DFT results

With DFT-PBEsol, we obtain for Cu1 Ru1 (Cmmm) a theoretical band gap of 0.00 eV.
Calculations on Al1 Ga1 In2 N4 (Pm) with DFT-PBEsol yield a theoretical band gap of 0.56 eV.
Calculations on P2 Si1 Zn1 (Fdd2) with PBE+U yield a theoretical band gap of 1.40 eV. In experiments on P2 Si1 Zn1 (I-42d), the band gap is 2.08 eV (300 K, pseudodirect, reflectance spectra).
Calculations on ordered InP0.75As0.25 (R3m) (biaxial ε∥ = +2%, (0001) plane) with PBE+D3(BJ) (remark: doubtful: the gap is so narrow that the bands may be crossed or inverted) yield a theoretical band gap of 0.09 eV.
Calculations on Pd3Ni5Si8 (Pm) (-3% biaxial strain in the (010) plane) with PW91 yield a theoretical band gap of 0.00 eV.
Calculations on O5 Sn1 W1 (Pm) (biaxial ε∥ = +0.75%, (010) plane) with PBE0@PBE yield a theoretical band gap of 3.03 eV.
With DFT (LDA), we obtain for Ga4 In1 N4 Sb1 (R3m) a theoretical band gap of 0.00 eV.
Calculations on Cd2Ti2P3Cl3 (C2/m) with optB88-vdW yield a theoretical band gap of 0.31 eV.
With DFT-PBE, we obtain for As1 Fe1 (Fm-3m) (remark: not the ground state) a theoretical band gap of 0.00 eV. Experimentally, As1 Fe1 (Pnma) has a band gap of 0 eV (metallic, no gap).
Calculations on ZrO2 (Pnma) with DFT (r2SCAN) yield a theoretical band gap of 4.84 eV. When ZrO2 (phase not stated) is measured, the band gap is 5.6 eV.
Calculations on TiSiO4 (P2) (-1.5% uniaxial strain along [001]) with hybrid DFT (HSE06) yield a theoretical band gap of 5.78 eV.
Calculations on ordered Al1.5Ga0.5O3 (R3) with DFT (r2SCAN) yield a theoretical band gap of 5.64 eV. When Al1.5Ga0.5O3 (alloy, R-3c) is measured, the band gap is 7.88 eV (film, XPS energy-loss onset).
With PW91, we obtain for a sheet of InGaS2 (on the lattice of InGaSe2) a theoretical band gap of 1.04 eV.
Calculations on PbCo2ZrO6 (P4/mmm) (on the lattice of BaCo2ZrO6) with PBE+U yield a theoretical band gap of 0.00 eV.
With DFT (LDA), we obtain for Nb1 O5 Ta1 (I4mm) a theoretical band gap of 1.25 eV.
With optB88-vdW, we obtain for Fe6PtNi (P4/mmm) a theoretical band gap of 0.00 eV.
Calculations on Hf1 Pt1 Si1 (Pnma) (biaxial ε∥ = +2.4%, (001) plane) with DFT-PBEsol yield a theoretical band gap of 0.00 eV.
Calculations on YSi2NbO8 (I-4m2) with DFT-PBE yield a theoretical band gap of 2.63 eV.
Calculations on Cd1 Zr1 (P4/nmm) with DFT-PBE yield a theoretical band gap of 0.00 eV.
With HSE06@PBE, we obtain for O2 Si1 (P6_222) a theoretical band gap of 7.46 eV. Experimentally, O2 Si1 (quartz, P3121) has a band gap of 9.0 eV (approximate).
Calculations on Ga1 In2 Se1 Te2 (Immm) ([010] axis strained uniaxially by +3%) with DFT-PBEsol yield a theoretical band gap of 0.00 eV.
With RPBE, we obtain for Cd1 In1 Ni2 Zr1 (Cmmm) ([001] axis strained uniaxially by +1%) a theoretical band gap of 0.00 eV.
Calculations on Al1 Ga1 In2 O6 (P-6m2) (external pressure of 8 GPa) with HSE06@PBE yield a theoretical band gap of 4.03 eV.
Calculations on Nb1 O4 Sc1 (P-4m2) with GW (G0W0@PBE) yield a theoretical band gap of 2.96 eV. Measurements on Nb1 O4 Sc1 (P2/c) find an optical gap of 4.8 eV (from a fit with excitons, not a Tauc plot, at room temperature, by diffuse reflectance, on a powder).